In$_2$Ga$_2$Sb$_3$As in P3m1 (-3% biaxial strain in the (0001) plane) was studied in r²SCAN (remark: without LO-TO splitting), where its highest phonon wavenumber at q = 0 (without LO–TO splitting) equals 223 cm-1.
Cd3Hg2Se5 in R3m was studied in PET-OMAD-S (machine-learned potential) (remark: without LO-TO splitting), where its highest phonon wavenumber at q = 0 (without LO–TO splitting) equals 191 cm-1.
Within PBEsol, Hg$_2$ZnSeTe$_2$ in Imm2 (remark: without LO-TO splitting) is found to have a highest phonon wavenumber at q = 0 (without LO–TO splitting) of 178 cm-1.
Within HSE06+D3(BJ), Hf$_2$ZrS$_2$Se$_4$ in C2/m (-3% biaxial strain in the (001) plane, other dimensions held) (remark: without LO-TO splitting) is found to have a highest phonon wavenumber at q = 0 (without LO–TO splitting) of 336 cm-1.
Within PBEsol, Mg$_4$SeTe$_3$ in I$\bar{4}$2m (+1.6% biaxial strain in the (001) plane) (remark: without LO-TO splitting) is found to have a highest phonon wavenumber at q = 0 (without LO–TO splitting) of 282 cm-1.
Cd$_5$HgS$_5$Se in P3m1 was studied in r²SCAN (remark: without LO-TO splitting), where its highest phonon wavenumber at q = 0 (without LO–TO splitting) equals 292 cm-1.
Cd3Hg2S4Te in R3m was studied in PBEsol (remark: without LO-TO splitting), where its highest phonon wavenumber at q = 0 (without LO–TO splitting) equals 283 cm-1.
Within PBEsol, TiCu in Pmma (remark: without LO-TO splitting) is found to have a highest phonon wavenumber at q = 0 (without LO–TO splitting) of 276 cm-1.
RbSrCO$_3$F in P$\bar{6}$m2 was studied in PBEsol (remark: without LO-TO splitting), where its highest phonon wavenumber at q = 0 (without LO–TO splitting) equals 1438 cm-1.
B20 MnSi in P213 (+1.5% biaxial strain in the (001) plane) was studied in PET-OMat-S (machine-learned potential) (remark: without LO-TO splitting), where its highest phonon wavenumber at q = 0 (without LO–TO splitting) equals 445 cm-1. As measured, unstrained MnSi (P213) has a highest zone-centre phonon of 447 cm⁻¹ (single crystal, 288 K, Raman scattering).
TaMo3 in Immm (+4.5% shear strain between [010] and [001]) was studied in EAM (force field) (remark: without LO-TO splitting), where its highest phonon wavenumber at q = 0 (without LO–TO splitting) equals 257 cm-1.
Within LDA, Al$_2$B in P$\bar{3}$m1 (remark: without LO-TO splitting) is found to have a highest phonon wavenumber at q = 0 (without LO–TO splitting) of 1051 cm-1.
Within PBEsol, CdZn$_4$S$_3$Se$_2$ in R3m (on the lattice of MgZn4S3Se2) (remark: without LO-TO splitting) is found to have a highest phonon wavenumber at q = 0 (without LO–TO splitting) of 343 cm-1.
Cu$_2$Ga$_3$ in P$\bar{3}$m1 was studied in PET-OMAD-S (machine-learned potential) (remark: without LO-TO splitting), where its highest phonon wavenumber at q = 0 (without LO–TO splitting) equals 220 cm-1.
Al$_2$Tl$_2$SSe$_3$ in P3m1 was studied in PBEsol (remark: without LO-TO splitting), where its highest phonon wavenumber at q = 0 (without LO–TO splitting) equals 383 cm-1.
Within r2SCAN+D3(BJ), Kr in P63/mmc (at 2 GPa) (remark: without LO-TO splitting) is found to have a highest phonon wavenumber at q = 0 (without LO–TO splitting) of 94 cm-1.